DFT (PBEsol) gives a freestanding sheet of ordered GaSe<sub>0.75</sub>S<sub>0.25</sub> (in-plane strain: +1%, biaxial) a calculated E<sub>g</sub> (direct) of 2.053 eV.
PBEsol+D3 gives AlAs (at 2 GPa) a calculated band-gap energy of 1.42 eV. Experiment gives AlAs (zincblende, F-43m) at ambient pressure a band gap of 2.15 eV (300 K, indirect).
DFT (r2SCAN) predicts that BiPCr<sub>2</sub>O<sub>6</sub> [R3] (remark: not the ground state) has a largest local magnetic moment (spin contribution) of 2.840 Bohr magnetons.
PBE+U gives Sr2NiTeO6 [I4/m] a formation energy from the elements of -2.32 eV per atom.
DFT (PBEsol) predicts that FeCoTe2 [Imm2, No. 44] (+1.2% (001) biaxial strain) has a net magnetization of 0.38 μ_B/atom.
AM05 predicts that HfNbO4 [I4_1/a, No. 88] (remark: doubtful: it includes the strain energy of another functional's geometry) has an energy relative to the R-3m phase of -5.57 meV atom⁻¹.
rSCAN gives Cr<sub>3</sub>Hf<sub>2</sub>CN<sub>4</sub> [R-3m] a mean density of states in a window of roughly ±0.2 eV centred on E<sub>F</sub> of 0.189 states/eV per atom, a spin polarization around the Fermi energy of 13.34 % and a largest local magnetic moment (spin contribution) of 2.886 Bohr magnetons.
DFT-LDA gives CdH2O2 [P-3m1] (+4.5% uniaxial strain along [11-20]) a hole eff. mass (directional harmonic avg.) of 1.050 m₀, a strain energy of 4.935 meV atom⁻¹ and an axial stress under uniaxial loading (tensile positive) of 3.784 GPa.
DFT (PBE) predicts that rhombohedral AlBiO<sub>3</sub> (remark: doubtful: it includes the strain energy of another functional's geometry) has a formation energy from the elements of -2.03 eV per atom.
PW91 gives AlWTi [Fmm2] (-2.4% strain applied along the [010] axis) an atomic volume of 16.0 Å^3/atom.
hybrid DFT (HSE06) predicts that AlGaInN<sub>3</sub> [P6<sub>3</sub>mc] has a calculated E<sub>g</sub> (direct) of 2.101 eV.
DFT (PBE) gives LiICl<sub>2</sub> [R-3m] an atomic volume of 35.0 Å^3/atom.
MS2 predicts that Ag (remark: doubtful) has a mean density of states in a window of roughly ±0.2 eV centred on E<sub>F</sub> of 0.260 states/eV per atom.
DFT (PBEsol) predicts that Ge<sub>2</sub>Si [Fm-3m] has a minimum optical phonon frequency ω<sub>min</sub> at the Γ point (imaginary modes negative) of 139.0 cm⁻¹.
SevenNet-l3i5 (machine-learned potential) predicts that Nb5N6 [P63/mcm] has an atomic volume of 11.4 Å^3/atom. In experiments on Nb5N6 (P63/mcm), the volume is 11.02 Å³/atom (diffraction).
DFT (PBEsol) gives Co<sub>3</sub>MoGeSi<sub>3</sub> [R3] an atomic volume of 12.0 Å^3/atom.